## NiPt3Au4 [R-3m]
r²SCAN results
density of states N(E) averaged over approximately E$_{F}$ ± 0.4 eV: 0.667 states/eV per atom
near-E$_{F}$ spin polarization: -29.70 %
highest zone-center phonon frequency of the computed cell: 186.2 cm⁻¹
largest atomic spin magnetic moment: 0.923 Bohr magnetons
E$_{mix}$ (ref. PtAu and NiAu, both R-3m): -12.11 meV atom⁻¹

## CoPd3 [I4/mmm]
optB86b-vdW results
magnetization M: 0.7 μ_B/atom
measured: CoPd3 (phase not stated): saturation moment per atom = 0.84 μB

## GeSi$_{4}$ [I-4m2, tetragonal], at 0.5 GPa
PET-OMAD-S (machine-learned potential) results
V/N: 20 Å3/atom

## zinc-blende aluminium arsenide [F-43m, cubic], +2% equibiaxial strain in (111)
DSH results
calculated E$_{gap}$: 2.2 eV
measured: unstrained AlAs (cubic, F-43m): band gap = 2.16 eV (indirect)

## NbPt$_{2}$S$_{3}$Se$_{3}$ [P3m1, trigonal]
rVV10 results
softest optical mode frequency at q = 0 (negative if unstable): 26.05 cm⁻¹

## Al3NP2 [Imm2], at 10 GPa
r²SCAN results
softest optical mode frequency at q = 0 (negative if unstable): 145.0 cm⁻¹

## NiY$_{2}$Zn [P4/mmm, tetragonal]
HSE06 results
V/N: 21 Å3/atom

## Cd$_{2}$MgS$_{4}$Zn [Pmm2, orthorhombic]
r²SCAN results
softest optical mode frequency at q = 0 (negative if unstable): 50.29 cm⁻¹
Tr(κ$_{L}$)/3 at 300 K: 9.716 W m-1 K-1
directionally averaged lattice thermal conductivity at 300 K without isotope scattering: 10.08 W m-1 K-1

## Au$_{2}$InPd [I-4m2, tetragonal]
PBEsol results
softest optical mode frequency at q = 0 (negative if unstable): 82.68 cm⁻¹
ρ$_{ph}$(300 K) in the ab plane: 11.12 μΩ cm
phonon contribution to the c-axis resistivity at 300 K: 7.260 μΩ cm
λ: 0.375
mean free path l$_{e}$ of conduction electrons at 300 K: 11.22 nm

## C$_{2}$N$_{2}$NiSSe [Cm, monoclinic]
LDA results
largest atomic spin magnetic moment: 1.017 Bohr magnetons

## CsZnCuSe2 [Cmme]
PET-OMat-S (machine-learned potential) results
softest optical mode frequency at q = 0 (negative if unstable): -32.92 cm⁻¹

## 3R-silver indium oxide, [1-100] axis strained uniaxially by +1.2%
PET-OMat-S (machine-learned potential) results
remark: without LO-TO splitting
maximum zone-center phonon frequency (no LO-TO splitting): 560 cm⁻¹
measured: unstrained AgInO2 (3-layer polytype, R-3m): highest zone-centre phonon = 614 cm⁻¹ (powder, Raman)